DFT results

r2SCAN+SOC predicts that Ti2Zr4B3C (C2) has a mean atomic volume of 15.4 Å^3/atom.

PBEsol predicts that tetragonal KAuS$_{2}$ (P4/mbm) has a mean atomic volume of 24.2 Å^3/atom.

PBEsol predicts that Cd2Sb2O7 (C2/m) has a mean atomic volume of 15.6 Å^3/atom.

LDA predicts that rhombohedral CdZnSeTe (R3m) (biaxial ε$_{∥}$ = +1.6%, (10$\bar{1}$0) plane) has a mean atomic volume of 28.2 Å^3/atom.

r2SCAN gives In4N2PAs (I-42m) a mean atomic volume of 20.8 Å^3/atom.

PBEsol predicts that rhombohedral TlHF$_{2}$ (R$\bar{3}$m) has a mean atomic volume of 19.3 Å^3/atom.

PBEsol gives rhombohedral Pb$_{3}$Ge$_{4}$ (R$\bar{3}$m) a mean atomic volume of 30.4 Å^3/atom.

r2SCAN predicts that monoclinic Al$_{4}$Se$_{3}$S$_{2}$ (C2/m) has a mean atomic volume of 19.6 Å^3/atom.

vdW-DF3-opt2 predicts that CrB-type vanadium monoboride (biaxial ε$_{∥}$ = +2.4%, (100) plane) has a mean atomic volume of 9.3 Å^3/atom. When unstrained VB (Cmcm) is measured, the volume is 9.43 Å³/atom (diffraction).

r2SCAN gives tetragonal CuLa$_{2}$N$_{2}$ (I4/mmm) a mean atomic volume of 17.4 Å^3/atom.

PBEsol gives Al2CO (I-42d) a mean atomic volume of 11.2 Å^3/atom.

AM05 predicts that tetragonal PtRhB$_{2}$ (I$\bar{4}$m2) (at a pressure of 4.5 GPa) has a mean atomic volume of 12.9 Å^3/atom.

PBEsol gives TiTa2Ru (I4/mmm) a mean atomic volume of 16.0 Å^3/atom.

HSE12s predicts that trigonal barium digermanide (P$\bar{3}$m1) has a mean atomic volume of 27.8 Å^3/atom. In the lab, BaGe2 (I41/amd) shows a volume of 27.76 Å³/atom (diffraction).

PET-OMAD-S (machine-learned potential) gives cubic V$_{3}$Mo$_{5}$ (Im$\bar{3}$m) a mean atomic volume of 14.4 Å^3/atom.

AM05 gives orthorhombic MgLaMn$_{2}$Al (F222) a mean atomic volume of 18.8 Å^3/atom.

PBEsol gives tetragonal NbPt (P4/mmm) a mean atomic volume of 15.8 Å^3/atom.

PBEsol predicts that tetragonal zirconium dioxide (at a pressure of 20 GPa) has a mean atomic volume of 10.2 Å^3/atom. In the lab, ZrO2 (P42/nmc) at ambient pressure shows a volume of 11.16 Å³/atom (diffraction).

mBEEF predicts that tetragonal CdZn$_{2}$SSe$_{2}$ (I$\bar{4}$m2) has a mean atomic volume of 23.9 Å^3/atom.

PBEsol predicts that L12 FePd$_{3}$ (at a pressure of 10 GPa) has a mean atomic volume of 13.4 Å^3/atom.

PET-OMAD-S (machine-learned potential) gives Cu2HgSiSeTe3 (Cm) (-2.4% uniaxial strain along [100]) a mean atomic volume of 25.9 Å^3/atom.

r2SCAN predicts that wurtzite beryllium oxide (P6$_{3}$mc) (+1.2% uniaxial strain parallel to [1$\bar{1}$00]) has a mean atomic volume of 6.9 Å^3/atom. Measurements on unstrained BeO (P63mc) find a volume of 6.90 Å³/atom (diffraction).

MACE-MPA-0 (machine-learned potential) gives rhombohedral ZnGa$_{4}$P$_{4}$S (R3m) (biaxial ε$_{∥}$ = +1.5%, (11$\bar{2}$0) plane) a mean atomic volume of 21.2 Å^3/atom.

PET-OMat-S (machine-learned potential) gives L12 NbRh$_{3}$ a mean atomic volume of 14.8 Å^3/atom. In experiments on NbRh3 (Pm-3m), the volume is 14.34 Å³/atom (diffraction).